First-principles data

At the r²SCAN level, calcium nickel oxide (Ca3Ni2O6) [No. 167] shows a maximum local spin moment of 1.621 μ_B.

According to HSE03, USbTe [No. 129] has a maximum local spin moment of 2.671 μ_B. In experiments on it, the ordered moment is 1.93 μB (tetragonal P4/nmm, single crystal, for U, magnetization).

At the LDA level, magnesium nickel oxide (Mg2NiO3) [No. 164] shows a maximum local spin moment of 1.512 μ_B.

At the HSE12s level, ZrTaNbMoS8 [No. 25] shows a maximum local spin moment of 0.478 μ_B.

At the HSE06 level, Cs2MnF2Br4 [I4/mmm] (on the lattice of Cs2MnF2Cl4) shows a maximum local spin moment of 3.230 μ_B.

According to WC, layered perovskite Rb2NiF4 (spins 120° spiral) has a maximum local spin moment of 1.691 μ_B and a ΔE with respect to the FM-start solution of 0.018 meV per Ni atom.

According to r²SCAN, magnesium zinc vanadium oxide (Mg3ZnV2O8) [No. 166] (+2.4% uniaxial strain along [0001], other dimensions held) has a maximum local spin moment of 1.041 μ_B, a strain energy per atom of 5.153 meV per atom and a tension-positive uniaxial stress of 6.885 GPa.

At the r²SCAN+rVV10 level, barium iridium platinum oxide (BaIrPtO6) [No. 149] (-0.5% biaxial strain in the (0001) plane) shows a maximum local spin moment of 1.376 μ_B.

At the r²SCAN+D3(BJ)-ATM level, VGeO4 [No. 82] shows a maximum local spin moment of 0.797 μ_B.

At the BLYP+U level, a nanosheet of plutonium iodide (PuI3) shows a maximum local spin moment of 5.122 μ_B.

According to PBEsol, LaFeO3 [R-3c] (spins up-down-up-down) (remark: doubtful) has a maximum local spin moment of 3.354 μ_B and an energy relative to the FM-initialized state of 287.7 meV per Fe atom. In the lab, LaFeO3 (orthorhombic perovskite, Pnma) shows an ordered moment of 4.6 μB (for Fe).

At the PBEsol level, TlCrF6 [R-3] (+1.5% biaxial strain in the (0001) plane) shows a maximum local spin moment of 2.708 μ_B, a magnetocrystalline anisotropy energy (positive for an easy axis) of -0.002 meV per atom, a magneto-crystalline anisotropy energy (MAE) per volume (positive values favour an easy axis) of -0.028 MJ/m³, a m_L (most magnetic element) of -0.045 μ_B, a strain energy per atom of -0.099 meV per atom and an average of the two in-plane principal stresses (tension taken as positive) of 0.427 GPa.

At the PBEsol+U level, hexagonal CsNiF3 [No. 194] (spins alternating (0001) planes) shows a maximum local spin moment of 1.732 μ_B. Experiment gives CsNiF3 (P63/mmc) an ordered moment of 2.26 μB (for Ni, neutron diffraction).

According to HLE17, thallium plutonium chloride (Tl2PuCl6) [No. 164] has a maximum local spin moment of 4.668 μ_B.

According to r²SCAN-L, FeCuSbAsO6 [No. 146] has a maximum local spin moment of 1.715 μ_B.

At the TM level, KGdTe2 [R-3m] shows a maximum local spin moment of 6.759 μ_B.

At the TM level, β-oxygen (O) (+2% biaxial strain in the (0001) plane, other dimensions held) shows a maximum local spin moment of 0.801 μ_B.

According to PBEsol, In2MnZnF6 [Fm-3m] (-3% uniaxial strain along [110], other dimensions held) has a maximum local spin moment of 4.515 μ_B, a magnetocrystalline anisotropy energy (positive for an easy axis) of 0.000 meV per atom, a magneto-crystalline anisotropy energy (MAE) per volume (positive values favour an easy axis) of -0.002 MJ/m³, a m_L (most magnetic element) of 0.000 μ_B, a strain energy per atom of 5.747 meV per atom and a tension-positive uniaxial stress of -3.675 GPa.

According to r²SCAN, Sr2CaIrO6 [P21/c] (remark: not the ground state; doubtful: differences from other cells or methods may come from unequal k-meshes, smearings or other settings) has a maximum local spin moment of 1.376 μ_B. Experiment gives it an ordered moment of 1.33 μB (for Ir, by neutron diffraction).

At the MGGAC level, magnesium ruthenium iron oxide (Mg2RuFeO6) [No. 146] (R3 order with 100% unlike pairs) (remark: doubtful: the result may owe much to the strain of another method's geometry) shows a maximum local spin moment of 4.152 μ_B.

At the PBEsol level, CuFeCoSnGe [Pmma] (spins up-up-down-down) shows a maximum local spin moment of 1.247 μ_B and a density of states N(E) averaged over approximately E_F ± 0.4 eV of 0.739 states/eV per atom.

According to TASK, FePb4S2Te3 [No. 107] has a maximum local spin moment of 3.578 μ_B.

According to AM05, NaCrHfTe4 [Cm] has a maximum local spin moment of 3.125 μ_B.

According to PBEsol+SOC, bismuth chromium oxide (BiCrO3) [No. 161] (remark: not the ground state) has a maximum local spin moment of 2.749 μ_B and a largest absolute orbital contribution to an atom's magnetic moment of 0.037 μ_B. Experimentally, BiCrO3 (monoclinic distorted perovskite, C2/c) has an ordered moment of 2.55 μB (powder, for Cr, neutron diffraction).